DFT results

BaSrCa2Ti4O12 (I4/mmm), +2% biaxial strain in the (001) plane | PBE0+D3(BJ)-ATM | theoretical lowest direct band-gap energy E_dir 4.011 eV
YGaAl2N4 (Cm), at the lattice parameters of InGaAl2N4 | hybrid DFT (HSE06) | theoretical lowest direct band-gap energy E_dir 4.282 eV
ordered In0.25Ga0.75Se0.75S0.25 (P3m1), under biaxial strain of +0.8% in the (0001) plane | HSE06@PBE | theoretical lowest direct band-gap energy E_dir 1.217 eV
GaP (R-3m) | HSE06@PBE | theoretical lowest direct band-gap energy E_dir 1.869 eV [observed: GaP (F-43m): smallest direct gap = 2.78 eV (298 K, at zone centre)]
2H-MoTe2 (P63/mmc), 1.5 GPa | LDA (VWN) | theoretical lowest direct band-gap energy E_dir 1.050 eV [observed: MoTe2 (P63/mmc) at ambient pressure: smallest direct gap = 1.03 eV (room-temperature photoluminescence)]
SnHf3O8 (P3m1), under biaxial strain of +1.5% in the (0001) plane | PBE0@PBE | theoretical lowest direct band-gap energy E_dir 6.326 eV
ordered Ga0.5Al0.5As0.5Sb0.5 (R3m), +2% equibiaxial strain in (10-10), other strain components zero | HSE06@PBE | theoretical lowest direct band-gap energy E_dir 0.733 eV
21R-SiC, under biaxial strain of -1.6% in the (0001) plane | PBEsol+D3(BJ) | theoretical lowest direct band-gap energy E_dir 2.837 eV [observed: unstrained SiC (3C, F-43m): smallest direct gap = 6.0 eV (298 K)]
oldhamite (CaS), strained +2.25% in shear between [110] and [001] | mBJ (remark: doubtful) | theoretical lowest direct band-gap energy E_dir 0.355 eV [observed: unstrained CaS (NaCl type, Fm-3m): smallest direct gap = 5.34 eV (single crystal, 2 K, direct gap at X point)]
ordered W0.5Mo0.5S2 (Pm), under biaxial strain of +1% in the (001) plane | HSE06@PBE | theoretical lowest direct band-gap energy E_dir 2.121 eV [observed: unstrained W0.5Mo0.5S2 (alloy, P63/mmc): smallest direct gap = 1.92 eV (80 K, reflectance)]
ordered Cd0.5Zn0.5Se0.5Te0.5 (Pmm2), under biaxial strain of -1.6% in the (100) plane | B3LYP | theoretical lowest direct band-gap energy E_dir 1.794 eV
LiSbO2 (P4mm), uniaxial [110] strain of -0.8% | rev-vdW-DF2 | theoretical lowest direct band-gap energy E_dir 1.797 eV
CdSnO3 (Pnma) | HSE06@PBE | theoretical lowest direct band-gap energy E_dir 2.545 eV [observed: band gap = 3.0 eV (powder)]
LiBGeO4 (I-4), +1.2% biaxial strain in the (001) plane | DFT-PBEsol | theoretical lowest direct band-gap energy E_dir 4.901 eV
wurtzite AlAs | WC | theoretical lowest direct band-gap energy E_dir 1.697 eV [observed: AlAs (zincblende, F-43m): smallest direct gap = 2.95 eV (300 K)]
Ca3BPO3 (P63/mmc) | hybrid DFT (HSE06) | theoretical lowest direct band-gap energy E_dir 3.399 eV
Ge5Si (P-3m1), under biaxial strain of -2% in the (0001) plane | r2SCANh | theoretical lowest direct band-gap energy E_dir 0.997 eV
PbFCl (P63/mmc), uniaxial [0001] strain of -1% | hybrid DFT (HSE06) | theoretical lowest direct band-gap energy E_dir 4.627 eV [observed: unstrained PbFCl (P4/nmm): band gap = 5.2 eV (single crystal, reflection spectroscopy)]
ScGa3Al2N6 (P3m1) | hybrid DFT (HSE06) | theoretical lowest direct band-gap energy E_dir 3.917 eV
CsCl (Pm-3m), under biaxial strain of -4.5% in the (110) plane | HSE06@PBE | theoretical lowest direct band-gap energy E_dir 6.281 eV [observed: unstrained CsCl (Pm-3m): band gap = 8.3 eV]
willemite-II Si3N4 (I-43d) | LAK | theoretical lowest direct band-gap energy E_dir 5.355 eV [observed: Si3N4 (Fd-3m): band gap = 4.85 eV (powder, soft X-ray emission and absorption)]
RbLiSO (P3m1) | DFT-PBE | theoretical lowest direct band-gap energy E_dir 0.900 eV
ordered Ge0.5Si0.5O2 (Cmmm), under biaxial strain of +1% in the (100) plane | HSE06@PBE | theoretical lowest direct band-gap energy E_dir 4.333 eV
Sb2Se3, sheet | HSE06@PBE | theoretical lowest direct band-gap energy E_dir 1.345 eV
BaSrHfPbO6 (F-43m) | DFT (r2SCAN) | theoretical lowest direct band-gap energy E_dir 3.066 eV
ordered W0.5Mo0.5Se2, two-dimensional structure, uniaxial strain of +1.5% in the sheet plane, transverse to the shortest primitive vector | HSE06@PBE | theoretical lowest direct band-gap energy E_dir 2.058 eV
SnSi2 (Cm) | HSEsol | theoretical lowest direct band-gap energy E_dir 0.497 eV
MgZnSn2O6 (R3), on the lattice of CdZnSn2O6 | hybrid DFT (HSE06) | theoretical lowest direct band-gap energy E_dir 3.300 eV
LaTaO4 (P-4m2) | HSE06@PBE | theoretical lowest direct band-gap energy E_dir 4.300 eV
HfSiO4 (P-3m1), at the lattice parameters of GeSiO4 | HSE06@PBE | theoretical lowest direct band-gap energy E_dir 5.376 eV
ordered Zn2Ge0.5Si0.5O4 (I-4) | DFT-PBE | theoretical lowest direct band-gap energy E_dir 2.333 eV
WO3 (Pm-3m), under biaxial strain of +2% in the (110) plane | PBE0@PBE | theoretical lowest direct band-gap energy E_dir 3.649 eV [observed: unstrained WO3 (P21/c): smallest direct gap = 3.5 eV (direct optical gap, photoelectrochemical)]